| Crystal | Space group | System | Method | Mean atomic volume [A^3/atom] | experimental value |
|---|---|---|---|---|---|
| TlMnF4 (thallium manganese fluoride) | C2/c | - | r2SCAN+rVV10 | 14.7 | - |
| Cs2LiInSb2 | Ibam | - | GGA-PBE | 38.2 | - |
| Sr2CoH5 (strontium cobalt hydride) | P4/nmm | - | r²SCAN | 12.8 | - |
| Ag3F8 (silver fluoride) | P-1 | - | HSE | 16.4 | Ag3F8 (P21/c): volume 13.71 Å³/atom (diffraction) |
| NaTlW2O8 (sodium thallium tungsten oxide) | I-4 | - | r²SCAN | 12.4 | - |
| Sr4GeSb4 | P-43n | - | r²SCAN | 35.2 | - |
| Ba2HgPdO4 | P4/mmm | - | r²SCAN | 19.4 | - |
| Na-ordered P2-Co2NaO4 | - | - | r2SCAN+rVV10 | 10.5 | - |
| VCrRh6 intermetallic | P63/mmc | - | r²SCAN | 13.5 | - |
| Nd3TmO6 | P3m1 | - | r²SCAN | 14.8 | - |
| NbSiBr7Cl | C2/m | - | r2SCAN+rVV10 | 34.0 | - |
| Ba2UVO6 | Fm-3m | - | r²SCAN | 14.6 | - |
| Lu6Os7Ge5 (lutetium osmium germanide) | P-62m | - | r²SCAN | 17.6 | - |
| NiBa4SbO8 | Cmmm | - | r2SCAN+U | 15.6 | - |
| HfRu7B (hafnium ruthenium boride) | Pmma | - | r²SCAN | 13.6 | - |
| YCrAs2 (yttrium chromium arsenide) | R-3m | - | GGA-PBE | 20.1 | - |
| Ni4H (nickel hydride) | Pm-3m | - | r²SCAN | 8.9 | - |
| Co2InSe4 | Pmn21 | - | r²SCAN | 24.5 | - |
| PbO (lead oxide) | R3 | - | optB86b-vdW | 20.0 | PbO (P4/nmm): volume 19.65 Å³/atom (30 K, diffraction) |
| Sr2Sb2O2Se3 | C2/c | - | r²SCAN | 25.1 | Sr2Sb2O2Se3 (P21/c): volume 24.05 Å³/atom (295 K, diffraction) |
| (CHNCl2)(Cl2) | P-1 | - | r2SCAN+D4 | 20.5 | - |
| LaTaSiO6 | P-1 | no spin | GGA-PBE | 13.5 | - |
| Yb4Bi3 intermetallic | I-43d | no spin | r2SCAN+rVV10 | 29.9 | - |
| TlHg2InTe4 (thallium mercury indium telluride) | I-42m | - | GGA-PBE | 40.8 | - |
| BiXeF7 | P21/m | - | r²SCAN | 21.4 | - |
| CsRbSe (cesium rubidium selenide) | P4/mmm | - | r2SCAN+rVV10 | 45.3 | - |
| w-BN | P63mc | - | GGA-PBE | 6.0 | BN (F-43m): volume 5.91 Å³/atom (diffraction) |
| RbInH2 (rubidium indium hydride) | Pnma | - | r²SCAN | 23.8 | - |
| Pd2GaSn intermetallic | P63/mmc | - | r²SCAN | 17.2 | - |
| Mn2Rh2Pd2InSn | R-3m | - | r²SCAN | 15.7 | - |
| MnO3H3 | P1 | - | r2SCAN+rVV10 | 7.4 | - |
| UMoC2 | Pnma | - | r²SCAN | 12.7 | volume 12.54 Å³/atom (diffraction) |